[PBE0@PBE] NaSbF6 (Fm-3m), at 1.5 GPa: computed bandgap energy = 8.6 eV
[DFT (PBE)] CrB-type CaSi (Cmcm), at 4 GPa (remark: doubtful): mean magnitude of the group velocity on the Fermi surface = 3.460 10⁵ m/s
[DFT (PBEsol)] cubic dirubidium telluride (remark: without LO-TO splitting): ω_max(Γ) = 83 1/cm
[r2SCAN meta-GGA] ordered Sn0.25Si0.75 (P3m1, trigonal), biaxial ε_∥ = +2%, (0001) plane: elastic strain energy = 10.53 meV/atom, average in-plane stress (tensile positive) = 3.458 GPa
[r2SCAN meta-GGA] Al2 La1 Sb2 (P-3m1, trigonal), lattice parameters set to LaAl2Ge2 values: computed bandgap energy = 0.0 eV
[DFT (PBE)] rock-salt BaSe (Fm-3m): mean atomic volume = 37 Å^3/atom; vs measured: volume 35.94 Å³/atom (diffraction)
[DFT (PBEsol)] AgTaW2 (Cmm2): density ρ = 16.67 g cm⁻³, mean nearest-neighbor separation = 2.720 angstrom, cell length a = 3.191 angstrom, cell length b = 4.451 angstrom, lattice parameter c = 9.210 angstrom, mean bond length between the Ag site and its 14 nearest neighbours = 2.984 angstrom
[DFT (PBEsol)] Hf1 N1 Nb1 (P4/nmm, tetragonal), lattice parameters set to TaNbN values: e-ph resistivity at 300 K (I ∥ ab) = 49.14 μΩ·cm, phonon-limited electrical resistivity ρ_c at 300 K = 86.01 μΩ·cm, electron-phonon coupling constant λ = 1.202, electron mean free path at 300 K = 2.348 nm
[r2SCAN meta-GGA] ordered MoZr0.5Ti0.5N2 (P4mm, tetragonal): mean atomic volume = 10 Å^3/atom
[r2SCAN meta-GGA] ordered Sc0.5Ga0.5N (P3m1, trigonal): CBM effective mass = 0.27 m_e
[PET-OMAD-S (machine-learned potential)] Nb2VB6 (R-3m): VRH shear modulus G = 197.3 GPa, VRH-averaged elastic modulus E = 466.8 GPa, frequency of the highest optical mode at Γ in the computed cell = 858.8 1/cm, ΔH_mix relative to NbB2 (P6/mmm) and VB2 (P6/mmm) = 29.66 meV/atom, ν_H = 0.183, polycrystalline P-wave velocity = 8.912 km s⁻¹
[PBE+SOC] ordered In0.5Ga0.5Sb (P4/mmm, tetragonal) (remark: doubtful): mean magnitude of the group velocity on the Fermi surface = 9.161 10⁵ m/s
[DFT (PBEsol)] ThCr2Si2-type LaCo2Si2: computed bandgap energy = 0.0 eV
[DFT (PBE)] Na3Li (Fm-3m): bulk modulus B_0 = 10 GPa
[rev-vdW-DF2] boron nitride (Fmm2, orthorhombic), external pressure of 4 GPa: CBM effective mass = 0.45 m_e
[DFT (PBEsol)] Pt2Si (I4/mmm), +3.38% shear strain between [100] and [001]: near-Fermi-level density of states (DOS, window half-width ≈ 0.2 eV) = 0.250 states/eV per atom, mean magnitude of the group velocity on the Fermi surface = 10.43 10⁵ m/s, orientationally averaged unscreened plasma frequency = 7.253 eV, ⟨ρλ⟩ (orientational average) = 10.74 10⁻¹⁶ Ω m², elastic strain energy = 3.719 meV/atom, τ = 2.229 GPa
[r2SCAN meta-GGA] Cd1 In2 (Fm-3m, cubic): near-Fermi-level density of states (DOS, window half-width ≈ 0.2 eV) = 0.370 states/eV per atom, mean magnitude of the group velocity on the Fermi surface = 13.62 10⁵ m/s, VRH shear modulus G = 6.17 GPa, VRH-averaged elastic modulus E = 17.63 GPa, C11 = 48.00 GPa, C12 = 37.80 GPa
[DFT (PBEsol)] Al2 Ga1 N3 (P-3m1, trigonal): mean atomic volume = 9 Å^3/atom
[r2SCAN meta-GGA] Nb2AlC MAX phase (P63/mmc, hexagonal), external pressure of 6 GPa: room-temperature resistivity = 14 μΩ·cm; vs measured: Nb2AlC (P63/mmc) at ambient pressure: resistivity 29 μΩ cm (300 K)
[DFT (PBEsol)] Ge1 In1 (Pm-3m, cubic), lattice parameters set to PdIn values: mean nearest-neighbor separation = 2.812 angstrom, mean bond length between the Ge site and its 8 nearest neighbours = 2.812 angstrom
[DFT (PBEsol)] Rb6Te2Se (Immm): computed bandgap energy = 1.9 eV
[PBE0@PBE] ordered Mg0.75Hg0.25Se (P-43m, cubic): computed min. direct gap = 3.033 eV
[LDA (VWN)] Ti2VC3 (I4/mmm): near-Fermi-level density of states (DOS, window half-width ≈ 0.2 eV) = 0.353 states/eV per atom
[DFT (PBEsol)] IrCu (P4/mmm): near-Fermi-level density of states (DOS, window half-width ≈ 0.2 eV) = 1.484 states/eV per atom, mean magnitude of the group velocity on the Fermi surface = 3.483 10⁵ m/s, VRH shear modulus G = 84.04 GPa, VRH-averaged elastic modulus E = 227.9 GPa, C11 = 408.7 GPa, C12 = 206.1 GPa
[r2SCAN meta-GGA] C2 Hf1 Si1 (P-4m2, tetragonal), biaxial ε_∥ = -1%, (001) plane: elastic strain energy = 2.439 meV/atom, average in-plane stress (tensile positive) = -2.875 GPa
[PET-MAD-S 1.6 (machine-learned potential)] B2 MgAg, biaxial ε_∥ = +3%, (001) plane: mean atomic volume = 18 Å^3/atom; vs measured: unstrained MgAg (Pm-3m): volume 16.85 Å³/atom (diffraction)
[PET-OMAD-S (machine-learned potential)] ordered CdTe0.5S0.5 (Cm, monoclinic): formation energy per atom = -0.5 eV per atom
[HSE06+D3(BJ)] cristobalite-type boron arsenate (I-4, tetragonal), external pressure of 2.5 GPa: computed bandgap energy = 6.5 eV
[DFT-LDA] Mo3Ag (Pm-3m): lowest zone-centre optic mode frequency (negative when imaginary) = 162.7 1/cm
[DFT (PBEsol)] Al1 Nb1 Rh1 Ru1 (P4mm, tetragonal): bulk modulus B_0 = 228 GPa
[DFT (PBEsol)] Mo1 N1 W1 (R3m, rhombohedral), lattice parameters set to TaMoN values: basal-plane ρλ = 9.446 10⁻¹⁶ Ω m², ρ × λ parallel to the c axis = 13.93 10⁻¹⁶ Ω m²
[DFT-LDA] Ga2PBi (I-42d): computed bandgap energy = 0.0 eV